compound, space group, system, method, remark, calculated Eg [eV], observed
InGaSb₂, P4̄m2, -, r2SCAN meta-GGA, doubtful: the gap is so narrow that the bands may be crossed or inverted, 0.1, "Ga0.5In0.5Sb (alloy, F-43m): band gap 0.43 eV"
MnS, Cmc2₁, in the unit cell of MnSe, HSE06 hybrid DFT, -, 3.3, -
ZnTiN₂, I4̄2d, in the unit cell of ZnHfN₂, PBEsol+DMFT, -, 2.4, -
MgZn₃TeS₂Se, Amm2, -, optB88-vdW, -, 0.6, -
calcite-type GaBO3, R-3c, -, mBJ, -, 6.3, -
Sc₆CuAuIn₄, I4/mmm, (001) in-plane biaxial strain of -1.5%, HSE06 hybrid DFT, -, 0.0, -
CsLiSO₄, F4̄3m, -, HSE06 hybrid DFT, -, 7.1, -
SiGeO₄, Pnc2, -, HSE06 hybrid DFT, -, 5.5, -
MgPb₂SnS₄, C2/m, in the unit cell of MgPb₂SnSe₄, DFT-LDA, -, 0.6, -
NbV₂B₆, P6/mmm, -, PBEsol+DMFT, -, 0.0, -
PbTi₂O₅, Pmmn, P = 3 GPa, TPSSh, -, 2.8, -
B3P2Sb, Imm2, at 2 GPa, r2SCANh, -, 1.2, -
BaSrTa₄O₁₂, P2/m, -, HSE06 hybrid DFT, -, 4.6, -
Mg₃BN₃, P4/mmm, -, HSE06 hybrid DFT, -, 1.2, -
Na₂TaBiO₆, R3, (101̄0) in-plane biaxial strain of +0.8%, HSE06 hybrid DFT, -, 2.6, -
Sc₂ZnSnO₆, R3, [0001] axis strained uniaxially by -2%, DD-r2SCANH, -, 5.9, -
WMoS4, P-6m2, -2% uniaxial strain along [11-20], revPBE0, -, 2.1, "unstrained WMoS4 (alloy, P63/mmc): band gap 1.4 eV (photoluminescence at ambient conditions)"
NaAlSbH, P63mc, -, evGW0@r2SCAN, -, 2.8, -
Zr₄CdGa, I422, [110] axis strained uniaxially by -2%, r2SCAN meta-GGA, -, 0.0, -
CuGe₂As₃, Imm2, -, HSE06 hybrid DFT, -, 0.0, -
ScIn₂Al, I4̄m2, -, LAK, -, 0.0, -
TaNbN₂, Amm2, -, BEEF-vdW, -, 0.0, -
HfFeGa₅, P4/mmm, -, HSE06 hybrid DFT, -, 0.0, -
GaAlSeS, P3m1, (0001) in-plane biaxial strain of -1%, GW (G0W0 from r2SCAN), -, 2.5, -
BeZn₃S₄, Amm2, -, DD-r2SCANH, -, 4.5, -
La₂FeZnO₆, R3̄, -, HSE06 hybrid DFT, doubtful, 2.7, -
Ti₄PtZn, Cmmm, in the unit cell of Hf₄PtZn, DFT (PBEsol), -, 0.0, -
Ba₄Se₂STe, Pmmm, -, r2SCAN50, -, 4.8, -
TiZr₅N₆, P4/mmm, -, HSE03+SOC, -, 0.0, -
Ge₅SSe₂Te₂, R3m, (0001) in-plane biaxial strain of +2%, TPSS, -, 0.5, -
fcc Zn, -, -, HSE06 hybrid DFT, -, 0.0, "Zn (P63/mmc): band gap 0 eV (a metal, no gap)"
Tl₂HgSiSe₄, I4̄2m, (100) in-plane biaxial strain of +1.5%, MN12-SX, -, 1.9, -